Simulation summary

When C15 LaPt2 (Fd-3m, No. 227) is calculated with RPBE, the magnetic moment is 0.00 Bohr magnetons per atom.
We ran r2SCAN on CeB4 (P4/mbm) and found that its magnetic moment is 0.05 Bohr magnetons per atom.
When MnPSe3 (R-3) is calculated with r2SCAN+D4 (remark: in its own antiferromagnetic order), the magnetic moment is 0.00 Bohr magnetons per atom.
When Co2MnSn (Fm-3m) is measured, the saturation moment per atom is 1.27 μB (saturation magnetisation). We ran r2SCAN0 on full-Heusler Co2MnSn (remark: in its own antiferromagnetic order) and found that its magnetic moment is 0.00 Bohr magnetons per atom.
We ran B3LYP on CsCeCdSe3 (Cmcm, No. 63) (remark: in its own antiferromagnetic order) and found that its magnetic moment is 0.00 Bohr magnetons per atom.
Measurements on Fe2CoGa (L2_1, Fm-3m) find a saturation moment per atom of 1.27 μB. We ran B3LYP on Fe2CoGa (F-43m) and found that its magnetic moment is 1.78 Bohr magnetons per atom.
When L21 Pd2TiSn is calculated with MS2, the magnetic moment is 0.00 Bohr magnetons per atom.
We ran BLYP on lacunar spinel GaNb4S8 and found that its magnetic moment is 0.00 Bohr magnetons per atom.
Experiment gives Mn2Sb (P4/nmm) a saturation moment per atom of 0.624 μB. When tetragonal Mn2Sb is calculated with r2SCANh, the magnetic moment is 0.30 Bohr magnetons per atom.
Experiment gives GdPt (Pnma) a net moment of 3.35 μB/atom (at 4.2 K, from the spontaneous magnetisation). We ran r2SCAN+rVV10 on GdPt (Pnma, No. 62) and found that its magnetic moment is 3.65 Bohr magnetons per atom.
When berthierite (FeSb2S4) is calculated with vdW-DF3-opt2, the magnetic moment is 0.00 Bohr magnetons per atom.
We ran vdW-DF2 on CdI2-type TiCl2 (remark: it relaxed far from the starting structure; in its own antiferromagnetic order) and found that its magnetic moment is 0.00 Bohr magnetons per atom.
We ran optB88-vdW on CeB6 (Pm-3m) (remark: in its own antiferromagnetic order) and found that its magnetic moment is 0.00 Bohr magnetons per atom.
We ran r2SCAN+D3 on B20 CoSi (P213) and found that its magnetic moment is 0.00 Bohr magnetons per atom.
When dhcp La (P63/mmc) is calculated with PBE0, the magnetic moment is 0.00 Bohr magnetons per atom.
We ran AM05 on BaMnO3 (P63mc, No. 186) (remark: in its own antiferromagnetic order) and found that its magnetic moment is 0.00 Bohr magnetons per atom.
We ran r2SCANh on A15 Nb3Ge and found that its magnetic moment is 0.18 Bohr magnetons per atom.
When szomolnokite (FeSO4·H2O) (C2/c) is calculated with rev-vdW-DF2 (remark: in its own antiferromagnetic order), the magnetic moment is 0.00 Bohr magnetons per atom.
We ran HSE06+D3 on monoclinic WO2 and found that its magnetic moment is 0.00 Bohr magnetons per atom.
We ran RPBE on almandine (Fe3Al2Si3O12) and found that its magnetic moment is 0.20 Bohr magnetons per atom.
When USi3 (Pm-3m) is calculated with revPBE, the magnetic moment is 0.00 Bohr magnetons per atom.
We ran B3LYP on La5Ge3 (P63/mcm, No. 193) and found that its magnetic moment is 0.00 Bohr magnetons per atom.
We ran vdW-DF2 on α-Na2IrO3 and found that its magnetic moment is 0.17 Bohr magnetons per atom.
We ran HSEsol on Tl2CeP2S7 (P21/c, No. 14) and found that its magnetic moment is 0.08 Bohr magnetons per atom.